Calculated properties

Within HSE06, Cu2ZnSiS4 in Pmn21 is found to have a cell parameter a of 7.355 Å, a b-axis length of 6.481 Å and a c of 6.151 Å. Experimentally, it has a = 7.437, b = 6.4, c = 6.139 Å (single crystal, 296 K, single-crystal X-ray diffraction, on the paper's own axes).

Within HSE06, orthorhombic Al6 Co5 Ir1 (010) in Cmmm (12.1 Å film) is found to have a density of states N(E) averaged over approximately E$_{F}$ ± 0.2 eV of 0.273 states/eV per atom.